DFT results

MgMnSe2 (P-4m2, no. 115), +2% equibiaxial strain in (001) | PBEsol | volume: 25.5 Å³/atom
Pd5Al (Pmmn, no. 59) | PBEsol | energy of formation: -0.44 eV/atom
Ag2Se3 (R-3m, no. 166) | rVV10 (remark: without LO-TO splitting) | top optical phonon: 149 cm-1
BaZnO2 (P3121, no. 152), -2.4% equibiaxial strain in (10-10) | PBEsol | volume: 16.1 Å³/atom; vs expt.: unstrained BaZnO2 (P3121): volume = 17.00 Å³/atom (diffraction)
rock-salt YN, +0.8% equibiaxial strain in (110) | MACE-MPA-0+D3(BJ) (machine-learned potential) | lowest optical phonon at the zone centre (negative if imaginary): 195.2 cm⁻¹
Ag2Cu5 (I4/mmm, no. 139) | r2SCAN+rVV10 | energy of formation: 0.06 eV/atom
Ta2RhAuCo2Cd2 (P-4m2, no. 115), +1% equibiaxial strain in (110) | PBEsol | volume: 15.4 Å³/atom
RbZn2I5 (C2, no. 5) | SCAN (remark: doubtful: it includes the strain energy of another functional's geometry) | energy of formation: -1.06 eV/atom
ScMnIr4 (F-43m, no. 216), same cell size and shape as ScMnNi4 | r²SCAN | net moment: 0.76 μB/atom
α-TeO2, [001] axis strained uniaxially by -2% | LDA | energy relative to the unstrained cell: 3.031 meV/atom | uniaxial stress, positive in tension: -3.338 GPa
LaCu5 (F-43m) | SevenNet-0 (machine-learned potential) | volume: 15.6 Å³/atom
CaNi2Pd2Ga6 (Amm2, no. 38) | r²SCAN | energy of formation: -0.51 eV/atom